Q: What does HSE06 give for BaCu4S4 (I4/m)?
A: The calculated band gap is 0.00 eV.

Q: What does DD-RSH-CAM with spin-orbit coupling give for defect chalcopyrite ZnGa2Te4?
A: The calculated excess of the least direct gap over the band gap by DD-RSH-CAM is 0.24 eV.

Q: What does r2SCAN+rVV10 give for inverse spinel MgIn2S4 (Imma)?
A: The change of the mean refractive index with pressure is -7.07 10⁻³ per GPa, the largest stress-optic coefficient is 27.43 per TPa, the largest acousto-optic figure of merit for longitudinal sound is 9.90 10⁻¹⁵ s³/kg and the largest Brillouin figure n⁷p²/ρv is 162.4 10⁻⁹ m² s/kg.

Q: What does r2SCAN give for YZnGe (P6_3/mmc)?
A: The phonon-limited resistivity at 300 K along the best direction in r2SCAN, with any correction for spin-orbit coupling is 25.04 μΩ cm.

Q: What does r2SCAN give for the (110) facet of CsCl-type LuMg?
A: The work function is 3.78 eV.

Q: What does r2SCAN give for tetragonal LaC2 (I4/mmm)?
A: The resistivity at 300 K of a square wire 8 nm wide in r2SCAN, with any correction for spin-orbit coupling is 21.3 μΩ cm, the Drude lifetime of the electrons at 300 K in r2SCAN, with any correction for spin-orbit coupling is 9.3 fs, the phonon-limited resistivity at 77 K by Ziman's formula in r2SCAN, with any correction for spin-orbit coupling is 2.22 μΩ cm, the plasma energy in r2SCAN, with any correction for spin-orbit coupling is 5.73 eV, the rise of the phonon-limited resistivity with temperature at 300 K in r2SCAN, with any correction for spin-orbit coupling is 0.391 % per K and the ratio of the highest to the lowest resistivity by direction in r2SCAN, with any correction for spin-orbit coupling is 1.73.

Task: estimate the r2SCAN+rVV10 result for Cr2TiTe4 (C2/m).
Answer: largest atomic moment 3.38 μB, magnetisation 0.53 T, size of the spin polarisation at Fermi level 100 % and lead of parallel spins over the best other order 31 meV per magnetic atom

Measurements on ZnSiAs2 (I-42d) find a thermal conductivity of 14 W/(m K) (298 K).
Task: estimate the Boltzmann equation in PET-MAD, on a structure that the potential relaxed and DFT didn't result for ZnSiAs2 (I-42d) (temperature: 300).
Answer: mean lattice thermal conductivity at 300 K by the Boltzmann equation in a learned potential 24.59 W/(m K), lattice thermal conductivity in its best direction at 300 K by the Boltzmann equation in a learned potential 25.31 W/(m K), lattice thermal conductivity in its worst direction at 300 K by the Boltzmann equation in a learned potential 23.15 W/(m K), ratio of the best direction's lattice thermal conductivity to the worst's at 300 K by the Boltzmann equation in a learned potential 1.09, mean lattice thermal conductivity with one isotope of each element at 300 K by the Boltzmann equation in a learned potential 25.60 W/(m K) and mean width of the phonons, as a share of their frequency, at 300 K by the Boltzmann equation in a learned potential 0.47 %

Task: estimate the r2SCAN+rVV10 result for Y3Zr2Sb3 (P6_3/mcm).
Answer: net moment 0.00 μB/atom

Task: estimate the r2SCAN+rVV10 result for the (001) facet of NdCF (C2/m).
Answer: work function 2.91 eV

Task: estimate the r2SCAN result for LuMn4Al8 (I4/mmm).
Answer: energy of formation -0.36 eV/atom

Q: What does vdW-DF3-opt2 give for TlGeS (R-3m)?
A: The volume is 26.7 Å³/atom.

Task: estimate the r2SCANh result for RaTi2O5 (Pnma).
Answer: electronic permittivity 4.14, lowest optical vibration at Γ 54 cm⁻¹ and highest vibration at Γ, with the longitudinal shift 926 cm⁻¹

In the lab, MgMoO4 (C2/m) shows a refractive index of 1.83 (powder, at 589 nm, middle principal value, grain immersion in white light).
Q: What does r2SCAN with independent particles and r2SCAN's gap, at long wavelengths give for β-MgMoO4 (C2/m) (gap: own, wavelength: 589, thickness: 500)?
A: The long-wave refractive index by independent particles is 2.03 and the long-wave birefringence by independent particles is 0.039.

Task: estimate the r2SCAN+rVV10, with independent particles result for Sb4Te3 (R-3m).
Answer: film's extinction coefficient k at 193 nm 1.43 and film's refractive index n at 193 nm 1.18

Q: What does r2SCAN+rVV10 give for trigonal FeGa2S4?
A: The net moment is 0.00 μB/atom.

Q: What does r2SCAN give for Ba2Ta2O7 (Cmcm)?
A: The free path beyond which half of the heat is carried at 300 K by the Boltzmann equation in r2SCAN is 7.6 nm, the mean lattice thermal conductivity with one isotope of each element at 300 K by the Boltzmann equation in r2SCAN is 3.47 W/(m K) and the share of the heat-carrying phonons' scattering that is by four-phonon collisions at 300 K by the Boltzmann equation in r2SCAN is 6.9 %.

When ZrTe (P-6m2) is measured, the volume is 23.63 Å³/atom (diffraction).
Task: estimate the r2SCAN+rVV10 result for ZrTe (P-6m2).
Answer: volume 24.0 Å³/atom

Q: What does HSE06 give for CaBi2Se4 (Pm)?
A: The calculated band gap is 1.10 eV.

Task: estimate the HSEsol result for K2CuNbSe4 (Fddd).
Answer: calculated band gap 2.53 eV

Q: What does HSE06 give for rhombohedral FeF3 (R-3c)?
A: The calculated least direct gap is 5.41 eV.

Task: estimate the r2SCAN result for the (101) facet of CaPtCd (Pnma).
Answer: work function 3.05 eV

Measurements on Sc2O3 (Ia-3) find a thermal conductivity of 16.5 W/(m K) (bixbyite, 303 K, undoped).
Q: What does HSE06 give for cubic Sc2O3 (Ia-3) (temperature: 300)?
A: The lattice thermal conductivity in its best direction at 300 K by the Boltzmann equation in HSE06 is 14.20 W/(m K), the mean lattice thermal conductivity with one isotope of each element at 300 K by the Boltzmann equation in HSE06 is 14.24 W/(m K), the share of the heat-carrying phonons' scattering that is by four-phonon collisions at 300 K by the Boltzmann equation in HSE06 is 2.1 %, the free path beyond which half of the heat is carried at 300 K by the Boltzmann equation in HSE06 is 71.3 nm, the lattice thermal conductivity along a at 300 K by the Boltzmann equation in HSE06 is 14.20 W/(m K) and the lattice thermal conductivity along b at 300 K by the Boltzmann equation in HSE06 is 14.20 W/(m K).

Task: estimate the G0W0 from r2SCAN result for Li6TlPb3 (P2_1/m).
Answer: lifetime of electrons at 2 eV by G0W0 7.5 fs, inelastic mean free path of electrons at 2 eV by G0W0 4.9 nm, inelastic mean free path of electrons at 5 eV by G0W0 1.1 nm, lifetime of holes at 2 eV by G0W0 4.7 fs and inelastic mean free path of holes at 2 eV by G0W0 2.0 nm